Simulation summary

rev-vdW-DF2 predicts that ReSnS$_{2}$Se$_{2}$ (space group P3m1) (+0.5% biaxial strain in the (0001) plane) has a mean atomic volume of 22.0 Å3/atom.
PBEsol predicts that NbTaN (space group P4/nmm) has a mean atomic volume of 12.9 Å3/atom.
PBE+D3(BJ) predicts that TaW$_{3}$Se$_{4}$Te$_{4}$ (space group Pmm2) has a mean atomic volume of 22.4 Å3/atom.
PBEsol predicts that Zn$_{5}$S$_{4}$Se (space group I$\bar{4}$m2) (-1.2% biaxial strain in the (001) plane) has a mean atomic volume of 19.6 Å3/atom.
r2SCAN gives Hf$_{4}$Sr$_{2}$PbBaO$_{12}$ (space group I4/mmm) (+1% biaxial strain in the (001) plane) a mean atomic volume of 14.2 Å3/atom.
PBE gives Ga$_{2}$PAs (space group Cm) (+1.5% biaxial strain in the (001) plane) a mean atomic volume of 22.7 Å3/atom.
SevenNet-l3i5 (machine-learned potential) predicts that InGa$_{3}$O$_{6}$ (space group R3) has a mean atomic volume of 10.8 Å3/atom.
revPBE gives MoSi$_{2}$ (space group P6/mmm) a mean atomic volume of 14.2 Å3/atom. As measured, MoSi2 (I4/mmm) has a volume of 13.42 Å³/atom (diffraction).
PET-OMAD-S (machine-learned potential) predicts that ScGa2AlN4 (space group Cmmm) has a mean atomic volume of 9.6 Å3/atom.
PBE+D3(BJ) gives Mg$_{3}$H$_{4}$O$_{5}$ (space group P$\bar{3}$m1) (+0.8% uniaxial strain along [1-100]) a mean atomic volume of 8.2 Å3/atom.
SevenNet-0+D3(BJ) (machine-learned potential) gives Ge$_{2}$SiN$_{4}$ (space group Imma) (-3% biaxial strain in the (001) plane) a mean atomic volume of 9.2 Å3/atom.
rigid-ion Morse (force field) predicts that SnTiBa$_{2}$O$_{6}$ (space group P4/mmm) (at 6 GPa) has a mean atomic volume of 13.0 Å3/atom.